First-principles data

monoclinic SrPb₂O₂Te (P2₁/m, No. 11) / r²SCAN+rVV10 / mean atomic volume: 24.5 Å^3/atom
monoclinic BaHfSi₂O₇ (C2, No. 5) / r2SCAN meta-GGA / mean atomic volume: 13.3 Å^3/atom
tetragonal Ca₄BiSbS (I4mm, No. 107) / r²SCAN+rVV10 / mean atomic volume: 31.0 Å^3/atom
hexagonal YbAuBi (P6₃mc, No. 186) / r²SCAN+rVV10 / mean atomic volume: 25.3 Å^3/atom; vs lab value: YbAuBi (F-43m): volume = 26.74 Å³/atom (diffraction)